Computed values

| compound | symmetry | system | theory | remark | result | measured |
|---|---|---|---|---|---|---|
| Cs2BaF4 | Cmce | - | r²SCAN+rVV10 | - | magnetization M 0.0 μB per atom | - |
| RbKTiSe3 | Cmcm | - | r²SCAN+rVV10 | - | formation energy per atom -1.4 eV atom⁻¹ | - |
| ZrGeTe | Pnma | - | r2SCAN | - | compression modulus 95 GPa | - |
| half-Heusler LiMgBi | - | - | r²SCAN+rVV10 | - | crystallographic density D_x 5.21 g cm⁻³; formation energy with respect to competing phases 179 meV/atom; cohesive energy per atom 2.34 eV atom⁻¹ | - |
| RbOH·3H2O | Cm | - | r2SCAN | - | crystallographic density D_x 2.19 g cm⁻³; formation energy with respect to competing phases 30 meV/atom; cohesive energy per atom 3.52 eV atom⁻¹ | - |
| AgHgSbSe4 | I-4 | - | r²SCAN+rVV10 | - | formation energy per atom -0.1 eV atom⁻¹ | - |
| Pb2PaO4I | P4/mmm | - | r²SCAN+rVV10 | - | crystallographic density D_x 9.30 g cm⁻³; cohesive energy per atom 5.64 eV atom⁻¹ | - |
| NbBr4F | I4/m | - | r²SCAN+rVV10 | - | crystallographic density D_x 4.28 g cm⁻³; formation energy with respect to competing phases 34 meV/atom; cohesive energy per atom 3.71 eV atom⁻¹ | - |
| Li3NbO4 | Pmn21 | - | HSE06 | - | formation energy per atom -2.5 eV atom⁻¹ | - |
| Ba2SmReO6 | Fm-3m | - | PBE | 4f moments left out | magnetization M 0.0 μB per atom | - |
| Os5ZnB4 | P3m1 | - | PBE | - | average volume per atom 11 Å³ per atom | - |
| LuB3O6 | P21 | - | r2SCAN | - | average volume per atom 8 Å³ per atom | - |
| BiPdO2Br | I4mm | - | r²SCANh | - | formation energy per atom -0.8 eV atom⁻¹ | - |
| InTaO4 | C2/c | - | r2SCAN | - | average volume per atom 12 Å³ per atom | InTaO4 (P2/c): volume 11.98 Å³/atom (diffraction) |
| Na2CdS2 | P21/c | - | r²SCAN+rVV10 | - | crystallographic density D_x 3.22 g cm⁻³; formation energy with respect to competing phases 25 meV/atom; cohesive energy per atom 3.03 eV atom⁻¹ | - |
| Ba3Th2O7 | I4/mmm | - | HSE06 | - | calculated band gap 4.5 eV | - |
| KBi2CuS4 | Cmcm | - | r²SCAN+rVV10 | - | magnetization M 0.0 μB per atom | - |
| Cr3S4 | I41/amd | - | r2SCAN | - | maximum local magnetic moment 3.24 Bohr magnetons; μ_0M_s 0.92 T; absolute spin polarisation at the Fermi level 100 %; energy of the lowest non-ferromagnetic order relative to the ferromagnetic state 54 meV per magnetic atom | Cr3S4 (monoclinic, C2/m): ordered moment 2.3 μB (for Cr, neutron diffraction) |
| LuPt2Si2 | I4/mmm | - | r2SCAN | - | magnetization M 0.0 μB per atom | - |
| Rb3GdF6 | I4/m | temperature: 1200 | PET-OMat | - | mean linear thermal expansion coefficient from 300 to 1200 K by molecular dynamics with a universal interatomic potential 52.2 10⁻⁶/K | - |
| CsSbF6 | P6322 | - | r2SCAN | - | crystallographic density D_x 3.10 g cm⁻³; cohesive energy per atom 3.83 eV atom⁻¹ | - |
| MnCoGe | P-62m | - | r2SCAN | - | formation energy per atom -0.2 eV atom⁻¹ | - |
| Na3FeP2 | Ibam | - | r2SCAN | - | maximum local magnetic moment 3.12 Bohr magnetons; μ_0M_s 0.00 T; energy of the lowest non-ferromagnetic order relative to the ferromagnetic state -337.4 meV per magnetic atom | - |
| La2Sb | I4/mmm | - | r²SCAN+rVV10 | - | formation energy per atom -1.1 eV atom⁻¹ | formation enthalpy -293.8 kJ/mol (300 K, direct-reaction isoperibol calorimetry) |
| CaScO3 | Pnma | - | r2SCAN | - | magnetization M 0.0 μB per atom | - |
| KBiF6 | P-31c | - | HSE06 | - | calculated smallest valence-to-conduction band separation at the same k-point 5.56 eV | - |
| CsHgOF | P21/m | - | HSE06 | - | calculated band gap 4.0 eV | - |
| ZrCl | R-3m | - | PBE | - | average volume per atom 26 Å³ per atom | volume 22.37 Å³/atom (diffraction) |
| Cs3Mn2F9 | C2 | - | r²SCAN+U+rVV10 | - | calculated smallest valence-to-conduction band separation at the same k-point 1.55 eV | - |
| Fe3Co4Ga | P4/mmm | - | r2SCAN | - | average volume per atom 11 Å³ per atom | - |
| PtF4 | C2/c | without spin polarization | r²SCAN+rVV10 | - | formation energy per atom -1.4 eV atom⁻¹ | PtF4 (Fdd2): formation enthalpy -681.2 kJ/mol (at 298 K, by solution calorimetry) |
| Th2ZrH6 | I4/mmm | - | r²SCAN+rVV10 | - | crystallographic density D_x 8.72 g cm⁻³; formation energy with respect to competing phases 32 meV/atom; cohesive energy per atom 4.22 eV atom⁻¹; density of states at the Fermi level 0.28 per eV per atom | - |